{"formula": "Zn₄Y₃Sr", "sg": "P4/mmm", "case": "neutral Y monovacancy (VY) (site 2 of 3), 32-atom supercell", "xc": "PBEsol", "electronic DOS in a window of about ±0.4 eV centered on the Fermi energy [states/eV per atom]": 0.802}
{"formula": "NiRhTi₂Sb₂", "sg": "R3m", "case": "substitutional Ga on the Sb site (GaSb) (next to 3 Ni, 1 Rh and 6 Ti), site fraction 1/8", "xc": "PBEsol", "electronic DOS in a window of about ±0.4 eV centered on the Fermi energy [states/eV per atom]": 0.746}
{"formula": "AlTiLaGe₂", "sg": "I4̄m2", "case": "neutral Ti-on-Al antisite defect (TiAl), 25-atom supercell, referenced to the pure elements", "xc": "r²SCAN", "formation energy E_f [eV]": -0.5}
{"formula": "Be₂Si₂As₃P", "sg": "Pm", "xc": "PBEsol", "remark": "doubtful", "directionally averaged hole effective mass (harmonic mean) [m₀]": 0.277}
{"formula": "PbIn₂F₄", "sg": "I4/mmm", "xc": "r²SCAN", "computed minimum direct energy gap [eV]": 2.254}
{"formula": "Pb2ZrNbO6", "sg": "R3m", "case": "Cu substituting for Pb (site 1 of 2), 1 in 8", "xc": "r²SCAN", "a-axis lattice constant [Å]": 5.803, "c-axis length [Å]": 14.39, "average distance from the dopant site to its 3 nearest neighbors [Å]": 2.168, "change in average atomic volume [%]": -0.676}
{"formula": "CuAg", "sg": "R3̄m", "xc": "HSE06", "electronic DOS in a window of about ±0.2 eV centered on the Fermi energy [states/eV per atom]": 0.228, "average Fermi velocity [10⁵ m/s]": 15.38}
{"formula": "(112̄0)-oriented ZnMn₂O₆ surface", "sg": "P3̄1m", "case": "slab thickness = 9.6 Å", "xc": "HSE06", "ionization potential (IP) [eV]": 7.1}
{"formula": "MnPdO4", "sg": "P21/c", "case": "neutral O vacancy (next to 2 Mn and 1 Pd), 36-atom cell", "xc": "r²SCAN+rVV10", "total magnetic moment per cell [μ_B]": 0.000, "max. atomic spin moment m_s [μ_B]": 2.967}
{"formula": "monazite europium(III) phosphate", "case": "neutral O monovacancy (VO) (site 4 of 4), 24-atom supercell", "xc": "HSE06", "remark": "doubtful: the run may have ended in a false, metastable or unconverged electronic or spin state", "electronic DOS in a window of about ±0.4 eV centered on the Fermi energy [states/eV per atom]": 0.231, "max. atomic spin moment m_s [μ_B]": 6.261}
{"formula": "(112̄0)-oriented In₂Cu₂AgNi surface", "sg": "P3m1", "case": "slab thickness = 4.4 Å", "xc": "r²SCAN", "workfunction [eV]": 4.2}
{"formula": "In₈Te₂Se₃S₃", "sg": "Pm", "case": "neutral In-on-Te antisite defect (InTe) (site 2 of 2), 32-atom supercell, referenced to the pure elements", "xc": "rVV10", "formation energy E_f [eV]": 1.6}
{"formula": "GaCr₃N", "sg": "R3̄m", "xc": "PBEsol+DMFT", "maximum PM-phase persistent d-shell moment [μ_B]": 0.736, "maximum equal-time d-shell moment [μ_B]": 2.146}
{"formula": "(0001)-oriented Zn₄CuAu₂ surface", "sg": "R3̄m", "case": "slab thickness = 20.4 Å", "xc": "HSE06", "computed bandgap energy [eV]": 0.0}
{"formula": "(100)-oriented Al₂In₃P₅ surface", "sg": "C2/m", "case": "slab thickness = 16.2 Å", "experiment": "Al2In3P5 (alloy, P63mc): band gap 2.23 eV (nanostructure, 300 K, photoluminescence)", "xc": "HSE06", "computed bandgap energy [eV]": 0.0}
{"formula": "Ga₃InP₄", "sg": "Pm3̄m", "xc": "optB88-vdW", "remark": "doubtful: the cell and its end members may not have kept one structure", "ΔE_mix vs. Fm3̄m InP and Fm3̄m GaP [meV/atom]": 35.10}